Calculated properties

LiY<sub>2</sub>Ti<sub>2</sub>O<sub>5</sub>S<sub>2</sub> (space group Immm) was studied in DFT-r2SCAN, where its volume equals 14.0 Å³/atom. Experimentally, it has a volume of 13.95 Å³/atom (diffraction).

Ag<sub>2</sub>Au<sub>3</sub>Zn<sub>6</sub> (space group Cmmm) was studied in DFT-r2SCAN, where its permittivity at 633 nm (ε1) equals -18 and its permittivity at 633 nm (ε2) equals 20.